At the PET-MAD-S 1.6 (machine-learned potential) level, Cu2Pt (P-3m1) (+0.5% biaxial strain in the (0001) plane) (remark: without LO-TO splitting) shows a highest-frequency Γ mode without LO–TO splitting of 242 1/cm. According to PET-OMat-S (machine-learned potential), CoHf2NiSi2 (R3m) (remark: without LO-TO splitting) has a highest-frequency Γ mode without LO–TO splitting of 294 1/cm. At the PET-OMat-S (machine-learned potential) level, CoPtRuSi6 (Imm2) (remark: without LO-TO splitting) shows a highest-frequency Γ mode without LO–TO splitting of 430 1/cm. At the SevenNet-0 (machine-learned potential) level, ZrGeSi2O8 (Pm) (remark: without LO-TO splitting) shows a highest-frequency Γ mode without LO–TO splitting of 863 1/cm. According to SevenNet-0 (machine-learned potential), Ba3HfO9Zr2 (Cmmm) (remark: without LO-TO splitting) has a highest-frequency Γ mode without LO–TO splitting of 736 1/cm. At the DFT-PBEsol level, Be2RuPt (P4/mmm) (+3.6% shear strain between [100] and [001]) (remark: without LO-TO splitting) shows a highest-frequency Γ mode without LO–TO splitting of 520 1/cm. At the GFN1-xTB (tight binding) level, AsGa6P5 (Cm) (remark: without LO-TO splitting) shows a highest-frequency Γ mode without LO–TO splitting of 387 1/cm. At the DFT-PBEsol level, GaSc3N4 (P-43m) (remark: without LO-TO splitting) shows a highest-frequency Γ mode without LO–TO splitting of 623 1/cm. At the DFT-PBEsol level, TaW2 (Fmmm) (remark: without LO-TO splitting) shows a highest-frequency Γ mode without LO–TO splitting of 195 1/cm. At the CHGNet 0.3.0 (machine-learned potential) level, ordered W0.5Mo0.5 (Cmmm) (+4.5% biaxial strain in the (010) plane) (remark: without LO-TO splitting) shows a highest-frequency Γ mode without LO–TO splitting of 118 1/cm. According to MACE-MPA-0 (machine-learned potential), Pb2HfZrO6 (Fm-3m) (remark: without LO-TO splitting) has a highest-frequency Γ mode without LO–TO splitting of 800 1/cm. At the DFT-PBE level, Nb2AsP (Imm2) (+2% biaxial strain in the (001) plane) (remark: without LO-TO splitting) shows a highest-frequency Γ mode without LO–TO splitting of 356 1/cm. According to SevenNet-l3i5 (machine-learned potential), Ir3Si (Pm-3m) (remark: without LO-TO splitting) has a highest-frequency Γ mode without LO–TO splitting of 172 1/cm. At the DFT (LDA) level, ordered AlAs0.5Sb0.5 (P-4m2) (remark: without LO-TO splitting) shows a highest-frequency Γ mode without LO–TO splitting of 362 1/cm. At the DFT-PBE level, tetragonal BaO2 (I4/mmm) (remark: without LO-TO splitting) shows a highest-frequency Γ mode without LO–TO splitting of 875 1/cm. When it is measured, the highest zone-centre phonon is 843 cm⁻¹ (powder, Raman). At the SevenNet-l3i5 (machine-learned potential) level, L12 MnPt3 (Pm-3m) (at 1.5 GPa) (remark: without LO-TO splitting) shows a highest-frequency Γ mode without LO–TO splitting of 200 1/cm. At the DFT-PBEsol level, ZrVN2 (P-3m1) (-4.5% biaxial strain in the (0001) plane, other dimensions held) (remark: without LO-TO splitting) shows a highest-frequency Γ mode without LO–TO splitting of 683 1/cm. At the DFT-PBE level, BaF2 (Fm-3m) (on the lattice of SrF2) (remark: doubtful; without LO-TO splitting) shows a highest-frequency Γ mode without LO–TO splitting of 323 1/cm. Experimentally, unstrained BaF2 (fluorite, Fm-3m) has a highest zone-centre phonon of 240.9 cm⁻¹ (single crystal, 300 K, Raman spectroscopy). At the MACE-MPA-0 (machine-learned potential) level, Ag2As2S3Te3 (Cm) (remark: without LO-TO splitting) shows a highest-frequency Γ mode without LO–TO splitting of 355 1/cm. At the DFT-r2SCAN level, Al2LaO6Y (Imm2) (remark: without LO-TO splitting) shows a highest-frequency Γ mode without LO–TO splitting of 763 1/cm. At the MACE-MPA-0 (machine-learned potential) level, HfCrCN (P3m1) (remark: without LO-TO splitting) shows a highest-frequency Γ mode without LO–TO splitting of 549 1/cm. At the DFT-PBEsol level, caesium silver antimony chloride double perovskite (Fm-3m) (+3% biaxial strain in the (001) plane, other dimensions held) (remark: without LO-TO splitting) shows a highest-frequency Γ mode without LO–TO splitting of 247 1/cm. Measurements on unstrained Cs2AgSbCl6 (Fm-3m) find a highest zone-centre phonon of 288 cm⁻¹ (powder, Raman). At the rev-vdW-DF2 level, ordered Hf0.5Zr0.5N (P4/mmm) (remark: without LO-TO splitting) shows a highest-frequency Γ mode without LO–TO splitting of 523 1/cm. According to SevenNet-l3i5 (machine-learned potential), CdO6Sc2Sn (P-6m2) (remark: without LO-TO splitting) has a highest-frequency Γ mode without LO–TO splitting of 666 1/cm. At the MACE-MPA-0 (machine-learned potential) level, Ta2HfNbCo6Ge2 (P3m1) (remark: without LO-TO splitting) shows a highest-frequency Γ mode without LO–TO splitting of 319 1/cm. According to SevenNet-0+D3(BJ) (machine-learned potential), InO3Sc (C2/m) (remark: without LO-TO splitting) has a highest-frequency Γ mode without LO–TO splitting of 638 1/cm. At the MACE-MPA-0 (machine-learned potential) level, pyrochlore lanthanum dititanate (Fd-3m) (+1% biaxial strain in the (001) plane) (remark: without LO-TO splitting) shows a highest-frequency Γ mode without LO–TO splitting of 679 1/cm. According to DFT-PBE, TaGa3 (I4/mmm) (+2% biaxial strain in the (001) plane, other dimensions held) (remark: without LO-TO splitting) has a highest-frequency Γ mode without LO–TO splitting of 209 1/cm. According to DFT (LDA), Cu2Ni (I4/mmm) (remark: without LO-TO splitting) has a highest-frequency Γ mode without LO–TO splitting of 271 1/cm. According to SevenNet-0 (machine-learned potential), Sr2CaO3 (P-3m1) (-1.2% biaxial strain in the (0001) plane) (remark: without LO-TO splitting) has a highest-frequency Γ mode without LO–TO splitting of 428 1/cm. At the DFT (LDA) level, copper(II) oxide (P4_2/mmc) (remark: without LO-TO splitting) shows a highest-frequency Γ mode without LO–TO splitting of 564 1/cm. Experiment gives CuO (monoclinic (tenorite), C2/c) a highest zone-centre phonon of 625 cm⁻¹ (powder, 300 K, Raman spectroscopy). According to DFT-PBE, Fe3RuSi4 (R3) (remark: without LO-TO splitting) has a highest-frequency Γ mode without LO–TO splitting of 463 1/cm.